Computed values

orthorhombic Ba3GeO(010) covered by cubic MgSe(100) | r²SCAN+rVV10 with HSE06 band edges | hole barrier from MgSe into Ba3GeO -2.27 eV | electron barrier from Ba3GeO into MgSe -0.314 eV
Ir(111) on CaMoO4(001) (scheelite structure) | r²SCAN+rVV10 with HSE06 band edges | Schottky barrier to the conduction band 0.976 eV
P63/mmc Al5C3N(0001) on P63/mmc K3As(0001) | r²SCAN+rVV10 with HSE06 band edges | hole barrier from Al5C3N into K3As -1.90 eV | electron barrier from K3As into Al5C3N -0.324 eV
C2/m Pt3Si(11-1) on P42/mnm TaO2(100) | r²SCAN+rVV10 | work of separation 2.10 J/m² | shortest interatomic distance across the interface 1.70 angstrom | contact potential difference Φ(Pt3Si) − Φ(TaO2) 0.928 eV
cubic SnTe(111) on tetragonal TlInSe2(100) | r²SCAN+rVV10 | work of separation 0.283 J/m² | shortest interatomic distance across the interface 3.09 angstrom | interface dipole (ID) -0.399 eV
cubic ScAl3(100) on tetragonal Sr2Nb5O9(001) | r²SCAN+rVV10 | work of separation 1.85 J/m² | shortest interatomic distance across the interface 2.10 angstrom | contact potential difference Φ(ScAl3) − Φ(Sr2Nb5O9) 2.32 eV
rhombohedral AgInO2(01-12) covered by tetragonal TeO2(101) | r²SCAN+rVV10 with HSE06 band edges | hole barrier from TeO2 into AgInO2 -0.880 eV | electron barrier from AgInO2 into TeO2 1.63 eV
tetragonal CuInSe2(110) covered by cubic LiAlGe(110) | r²SCAN+rVV10 with HSE06 band edges | hole barrier from LiAlGe into CuInSe2 1.17 eV | electron barrier from CuInSe2 into LiAlGe 0.749 eV
P42/nmc Zn3P2(101) on R-3m KHoS2(0001) | r²SCAN+rVV10 with HSE06 band edges (remark: 4f levels left out) | hole barrier from Zn3P2 into KHoS2 0.0929 eV | electron barrier from KHoS2 into Zn3P2 -1.92 eV
tetragonal Cu2CdSnS4(001) on orthorhombic CaZrO3(010) | r²SCAN+rVV10 | work of separation 0.855 J/m² | shortest interatomic distance across the interface 1.95 angstrom | interface dipole (ID) 0.211 eV
P63/mmc BN(0001) on P-3m1 SnSe2(0001) | r²SCAN+rVV10 with HSE06 band edges | hole barrier from BN into SnSe2 -0.450 eV | electron barrier from SnSe2 into BN 3.80 eV
tetragonal Ti5Si4(001) on monoclinic ZrO2(11-1) | r²SCAN+rVV10 | shortest interatomic distance across the interface 1.85 angstrom | interface dipole (ID) -0.104 eV
cubic RbF(100) on cubic ScNiSb(100) | r²SCAN+rVV10 | work of separation 0.559 J/m² | shortest interatomic distance across the interface 2.00 angstrom | interface dipole (ID) -2.51 eV
hexagonal GaN(11-20) on cubic AlP(110) | r²SCAN+rVV10 | work of separation 1.69 J/m² | shortest interatomic distance across the interface 1.79 angstrom | interface dipole (ID) -0.685 eV
P21/m MoTe2(001) on I4/mcm Mo5Ge3(101) | r²SCAN+rVV10 | work of separation 1.31 J/m² | shortest interatomic distance across the interface 2.65 angstrom | contact potential difference Φ(MoTe2) − Φ(Mo5Ge3) 0.292 eV
trigonal Sc2C(0001) on cubic CdSe(110) | r²SCAN+rVV10 (remark: this method failed a lab check: work of separation) | work of separation 2.24 J/m²
kagome Fe3Sn2 [R-3m] | r²SCAN | K_0 81 GPa
cubic VTc(100) on a tetragonal AgGaSe2(101) substrate | r²SCAN+rVV10 with HSE06 band edges (remark: this method failed a lab check: a barrier's change between two metals on one substrate) | Schottky barrier to the conduction band -0.0227 eV | Schottky barrier to the valence band 1.41 eV
δ3-molybdenum mononitride | r²SCAN | volume per atom 10.0 Å³/atom; vs experiment: volume 10.01 Å³/atom (diffraction)
tetragonal BaWO4(101) covered by rhombohedral InSe(0001) | r²SCAN+rVV10 with HSE06 band edges | hole barrier from InSe into BaWO4 1.21 eV | electron barrier from BaWO4 into InSe -3.88 eV
yttrium cobalt carbide YCoC [P4_2/mmc] | r²SCAN | shear modulus of elasticity 67 GPa | Young's modulus (Y) 173 GPa
cubic SrF2(110) covered by cubic Sr3BiN(110) | r²SCAN+rVV10 with HSE06 band edges | hole barrier from Sr3BiN into SrF2 7.53 eV | electron barrier from SrF2 into Sr3BiN -0.814 eV
cubic Rh(100) on a cubic FeSi(100) substrate | r²SCAN+rVV10 with HSE06 band edges (remark: this method failed a lab check: a barrier's change between two metals on one substrate) | Schottky barrier to the conduction band 0.793 eV | Schottky barrier to the valence band 0.663 eV
cubic TiN(100) on tetragonal ZnAl2Se4(100) | r²SCAN+rVV10 (remark: this method failed a lab check: work of separation) | work of separation 0.344 J/m²
tetragonal CuAlTe2(103) covered by tetragonal AgGaSe2(103) | r²SCAN+rVV10 with HSE06 band edges | hole barrier from AgGaSe2 into CuAlTe2 -0.569 eV | electron barrier from CuAlTe2 into AgGaSe2 -1.29 eV
tetragonal Sn(110) on orthorhombic Nb5B6(010) | r²SCAN+rVV10 | work of separation 3.29 J/m² | shortest interatomic distance across the interface 2.82 angstrom | contact potential difference Φ(Sn) − Φ(Nb5B6) 0.450 eV
P4/mmm TiAl(001) on P4/nmm BaHCl(001) | r²SCAN+rVV10 (remark: this method failed a lab check: work of separation) | work of separation 0.884 J/m²
MoS2/W0.5Mo0.5Se2 vdW heterojunction | r²SCAN+rVV10 with HSE06 band edges | electron barrier from W0.5Mo0.5Se2 into MoS2 -0.469 eV
Pnma LaCrO3(001) on Pnma NaMgF3(001) | r²SCAN+rVV10 with HSE06 band edges | hole barrier from LaCrO3 into NaMgF3 4.14 eV | electron barrier from NaMgF3 into LaCrO3 -1.06 eV
indium aluminum phosphide In2AlP3 [I-4m2] | HSE | calculated E_gap 2.16 eV
Pmmn Cu3Sn(100) on Imm2 Cu2GeTe3(010), fit 2 | r²SCAN+rVV10 | work of separation 0.868 J/m² | shortest interatomic distance across the interface 2.47 angstrom | contact potential difference Φ(Cu3Sn) − Φ(Cu2GeTe3) 0.0561 eV
hexagonal Zn(0001) on orthorhombic Hf3AlN(001) | r²SCAN+rVV10 | work of separation 2.36 J/m² | shortest interatomic distance across the interface 2.46 angstrom | contact potential difference Φ(Zn) − Φ(Hf3AlN) 0.272 eV